Rb₂Pt₃Se₄ [Fmmm] by vdW-DF-cx → ΔHf -0.65 eV atom⁻¹
zinc blende TiN by GFN1-xTB (tight binding) → energy relative to the rock-salt phase 94.33 meV/atom
GaAl₂P₂Sb [I4̄m2], +3% biaxial strain parallel to (001) by MS2 → volume 23.7 Å3/atom
Li₂CdGeSe₂Te₂ [Fmm2] by DFT (r2SCAN) → mass per unit volume 4.584 g/cm³, average nearest-neighbour interatomic distance 2.516 angstrom, lattice constant a 8.413 angstrom, b-axis lattice constant 8.726 angstrom
Cu2Ga2SeTe3 [C2], -3.6% biaxial strain in the (001) plane by DD-r2SCANH → calculated band gap Eg 1.28 eV
Zr5VN6 [P-3m1] by r2SCAN+rVV10 (remark: not the ground state; doubtful) → mean density of states in a window of roughly ±0.4 eV centred on EF 0.455 states/eV per atom
TiIrBi [F4̄3m] by DFT (LDA) (remark: without LO-TO splitting) → highest optical phonon frequency at Γ 205 cm⁻¹
NbVN₂ [P6̄] by PET-MAD-S 1.6 (machine-learned potential) → volume 9.8 Å3/atom
K₄BeBi₂ [R3̄m] by r2SCAN+SOC → ΔHf -0.39 eV atom⁻¹
Hf₂ZrTe₄SSe [Cm] by rVV10 → ΔHf -1.01 eV atom⁻¹
GaS [Fmm2] by SevenNet-l3i5+D3(BJ) (machine-learned potential) → ΔHf -0.73 eV atom⁻¹ [measured: GaS (P63/mmc): formation enthalpy -50 kcal/mol (298 K)]
Cu2PtIn [I4/mmm] by DFT (r2SCAN) → mass per unit volume 12.37 g/cm³, average nearest-neighbour interatomic distance 2.732 angstrom, lattice constant a 3.932 angstrom, cell parameter along the c axis 7.586 angstrom, average of the 12 shortest interatomic distances from the Cu site 2.748 angstrom
Pb₃ZnSeTe₃ [Pm] by DFT-PBEsol → volume 33.8 Å3/atom
TaAu [Cmme] by DFT-PBEsol → incompressibility 199 GPa
CuSc₂O [R3m] by hybrid DFT (HSE06) → calculated band gap Eg 0.00 eV
CdBi3N [Pm-3m] by DFT (r2SCAN) → frequency of the lowest Γ-point optical mode (negative values denote imaginary frequencies) -192.6 cm⁻¹
SrAg₂Te₂ [P3̄m1] by hybrid DFT (HSE06) → conduction-band effective mass 0.14 m_e
W₄C₂SiGe [P6̄m2] by DFT (r2SCAN) → mass per unit volume 13.65 g/cm³, average nearest-neighbour interatomic distance 2.260 angstrom, lattice constant a 3.154 angstrom, cell parameter along the c axis 12.15 angstrom, average of the 3 shortest interatomic distances from the W site 2.139 angstrom
C15 ZrCo2 [Fd-3m] by DFT-PBEsol → ΔHf -0.37 eV atom⁻¹ [measured: formation enthalpy -107 kJ/mol (298 K, direct synthesis calorimetry)]
Li2GaScO4 [I-4] by DFT (r2SCAN) → volume 11.5 Å3/atom
MgZnO₂ [P3̄m1], under an applied pressure of 10 GPa by PET-OMat-S+D3(BJ) (machine-learned potential) → κl,avg (300 K) 10.05 W/mK, κL perpendicular to c at 300 K 11.08 W/mK, lattice thermal conductivity in the c direction at 300 K 8.005 W/mK, directionally averaged lattice thermal conductivity at 300 K without isotope scattering 10.33 W/mK
NbRuCu2 [P4/mmm], on the lattice of NbRuIr2 by hybrid DFT (HSE06) → mean density of states in a window of roughly ±0.2 eV centred on EF 0.474 states/eV per atom, Fermi-surface average of vF 4.794 10⁵ m/s
MgCuZn [Pm] by hybrid DFT (HSE06) → ΔHf -0.07 eV atom⁻¹
CdZn₃Se₂Te₂ [R3m], +2.25% [112̄0] uniaxial strain by PET-OMat-S (machine-learned potential) (remark: without LO-TO splitting) → highest optical phonon frequency at Γ 210 cm⁻¹